Computed values

crystal & symmetry & system & observed & functional & remark & result \\
\hline
Mg3Zn2Te5 & I-4m2 & - & - & EV93 & - & computed lowest direct bandgap 2.235 eV \\
Sc3Pt2Al & Immm & -1% biaxial strain in the (001) plane & - & r²SCAN & - & largest Al–ligand distance in the first coordination shell 3.140 Å; lattice strain Δd/d$_0$ of the (001) planes 0.947 % \\
Na2LiInBr6 & R3 & - & - & r²SCAN & doubtful & hole conductivity effective mass (directional harmonic mean) 1.728 m_0 \\
Ta3PtN & Pm-3m & on the lattice of V3PtN & - & GGA-PBEsol & - & density of states N(E) averaged over approximately E$_F$ ± 0.2 eV 0.581 states/eV per atom \\
Ti$_2$V$_2$Pt & I4/mmm, No. 139 & - & - & GAM & - & ΔE$_f$ -0.3 eV/atom \\
CaAg2SiSe2S2 & C2 & - & - & DFT-LDA & - & CaAg$_2$SiSe$_4$–CaAg$_2$SiS$_4$ mixing energy (I222 endmembers as reference) 5.862 meV/atom \\
LaK2RbBr6 & #146 & - & - & r2SCAN+D3(BJ) & - & average electronic part of the relative permittivity 2.548; orientationally averaged refractive index in the long-wavelength limit 1.596; birefringence (n$_e$ − n$_o$) -0.003 \\
PdAuSn$_4$ & P4/mmm, No. 123 & - & - & SevenNet-l3i5 (machine-learned potential) & - & ΔE$_f$ -0.3 eV/atom \\
Ni$_2$AuGa & P4/mmm, No. 123 & - & - & HSE12s & - & softest optical mode frequency at q = 0 (negative if unstable) 92.55 1/cm \\
K$_3$Bi$_3$Te$_2$SSe$_3$ & Cm, No. 8 & - & - & PBEsol+D3 & doubtful: it includes the strain energy of another functional's geometry & ΔE$_f$ -0.7 eV/atom \\
MgAu$_3$ & I4/mmm, No. 139 & - & MgAu3 (Cmcm): volume = 16.92 Å³/atom (diffraction) & HISS & - & cell volume per atom 17 Å^3/atom \\
C$_2$H$_6$Zn & P2$_1$/c, No. 14 & 1.5 GPa & - & BLYP+D3 & - & computed lowest direct bandgap 4.706 eV \\
InSc$_3$O$_6$ & R-3, No. 148 & - & - & HSE & - & computed energy band gap 5.8 eV \\
MoN$_2$F$_4$ & P-1, No. 2 & - & - & rMS-RPBEl & doubtful & hole conductivity effective mass (directional harmonic mean) 5.097 m_0 \\
Pd$_2$CuSn & I4/mmm, No. 139 & under biaxial strain of -3% in the (010) plane & - & TM & - & density of states N(E) averaged over approximately E$_F$ ± 0.2 eV 0.347 states/eV per atom; average Fermi velocity 8.791 10⁵ m/s; mean biaxial stress (tension positive) -4.679 GPa \\
Na2PbSnCl6 & R3 & - & - & HSE & - & average electron effective mass 0.93 m_0 \\
Ba$_5$Te$_3$SSe & Cm, No. 8 & +1.8% shear, axes [001] and [010] & - & HSE & - & softest optical mode frequency at q = 0 (negative if unstable) 44.88 1/cm \\
PtAgIn$_6$ & P-6m2, No. 187 & - & - & HSE12s+SOC & - & computed energy band gap 0.0 eV \\
AuAs & P2$_1$/m, No. 11 & - & - & GGA-PBEsol & - & softest optical mode frequency at q = 0 (negative if unstable) 46.74 1/cm \\
Ba$_2$Ca$_2$P$_2$O & I4/mmm, No. 139 & keeping the Ba$_2$Sr$_2$P$_2$O lattice & - & HSE & - & computed energy band gap 1.4 eV \\
BaSi & Cmcm & - & - & MS-B86bl & doubtful & average Fermi velocity 2.939 10⁵ m/s \\
LaScAu$_2$O$_6$ & P2/m, No. 10 & - & - & GGA-PBEsol & - & cell volume per atom 14 Å^3/atom \\
K2Na2MgZn3P4 & Fmm2 & - & - & r²SCAN & without LO-TO splitting & highest Γ-point phonon frequency 342 1/cm \\
Al$_3$BN$_4$ & P-43m, No. 215 & - & - & r2SCAN+D4 & without LO-TO splitting & highest Γ-point phonon frequency 791 1/cm \\